First-principles data

| Compound | Symmetry | System | Functional | Volume per atom [Å³/atom] | measured |
|---|---|---|---|---|---|
| PtNb<sub>2</sub> | I4/mcm, no. 140 | +1.6% (001) biaxial strain | hybrid DFT (HSE06) | 18 | - |
| ZrFe2Ga | Fm-3m | - | DFT (PBEsol) | 13 | - |
| Sc3InN4 | Pm-3m | at 2.5 GPa | MACE-MPA-0 (machine-learned potential) | 12 | - |
| Sn<sub>3</sub>PbTe<sub>4</sub> | Cmmm, no. 65 | - | SG4 | 31 | - |
| Pb<sub>3</sub>SSe<sub>2</sub> | P-3m1, no. 164 | - | PET-OMAD-S (machine-learned potential) | 28 | - |
| AgCu2AlO4 | I-42m | - | r2SCAN+rVV10 | 11 | - |
| SnSbO<sub>2</sub>I | I4mm, no. 107 | - | hybrid DFT (HSE06) | 21 | - |
| Ag<sub>2</sub>CaO<sub>4</sub> | I4<sub>1</sub>/a, no. 88 | - | DFT (PBEsol) | 12 | - |
| Ga<sub>2</sub>Zr | P6/mmm, no. 191 | - | DFT (r2SCAN) | 18 | Ga2Zr (Cmmm): volume = 17.69 Å³/atom (diffraction) |
| Ru2PtCuAl2 | C2 | - | hybrid DFT (HSE06) | 14 | - |
| Ga<sub>3</sub>Ge | Fm-3m, no. 225 | - | DFT (r2SCAN) | 19 | - |
| hexagonal iron germanide | P6/mmm, no. 191 | -3% (10-10) biaxial strain | DFT (r2SCAN) | 14 | unstrained FeGe (P213): volume = 12.89 Å³/atom (diffraction) |